DFT results

DFT (PBE) run on ScTlS2 (P6_3/mmc), +1.2% biaxial strain in the (10-10) plane (remark: doubtful) finished: mean electron effective mass = 1.78 electron masses
PBE+U run on La2NiZnS6 (R-3) finished: density of states at the Fermi level = 0.378 states/eV per atom
MACE-MPA-0 (machine-learned potential) run on Co2NBr (P3m1) finished: formation energy = 0.1 eV per atom
r2SCAN meta-GGA run on iron microcline (KFeSi3O8) finished: largest spin moment on one atom = 4.100 μB
DFT (PBE) run on Cd2AsCl (P3m1), -3.6% biaxial strain in the (0001) plane finished: lowest optical phonon at the zone centre (negative if imaginary) = 25.28 cm⁻¹
bond-order (force field) run on CdZnTe2 (R3m), +1% uniaxial strain along [11-20] finished: volume = 31 Å³ per atom
PBEsol+U run on PbTiO3 (Pm-3m), at 8 GPa (remark: without LO-TO splitting) finished: highest zone-center phonon frequency = 601 cm⁻¹ [measured: PbTiO3 (tetragonal, P4mm) at ambient pressure: highest zone-centre phonon = 794 cm⁻¹ (single crystal, A1(LO3) mode, Raman)]
DFT-LDA run on 10H-ZnS, started as P63mc finished: volume = 18 Å³ per atom [measured: volume = 19.76 Å³/atom (10-layer polytype, diffraction)]
DFT (PBEsol) run on ordered Hg0.5Zn0.5Te (P3m1) finished: volume = 31 Å³ per atom
SevenNet-l3i5 (machine-learned potential) run on Co2NiCu2Al5 (P4mm) finished: volume = 13 Å³ per atom
MACE-MPA-0 (machine-learned potential) run on ordered Cd0.2Hg0.8S (I-4m2) finished: shear modulus (Hill average) = 14.98 GPa, Young's modulus (Hill average) = 40.77 GPa, elastic constant C11 = 75.75 GPa, elastic constant C12 = 27.55 GPa, elastic constant C13 = 43.92 GPa, elastic constant C33 = 58.19 GPa
PET-OMAD-S (machine-learned potential) run on ordered CdTe0.75Se0.25 (P-43m), +1.5% biaxial strain in the (111) plane finished: volume = 33 Å³ per atom
DFT (PBE) run on Ti4CN3 (Cmmm), -0.8% uniaxial strain along [001] finished: volume = 10 Å³ per atom
DFT (PBE) run on Be3MgO4 (I-42m), -0.5% biaxial strain in the (100) plane finished: energy relative to the unstrained cell = 0.388 meV/atom, mean in-plane stress, positive in tension = -1.335 GPa
DFT (PBEsol) run on Li2MnTa3O8 (R3m) finished: formation energy = -2.4 eV per atom
DFT (PBE) run on ordered Cr2CoP2.75As0.25 (Pm) finished: calculated gap between filled and empty bands at the mesh's k-points, which can be wider than the band gap (0 if under 0.1 eV) = 0.00 eV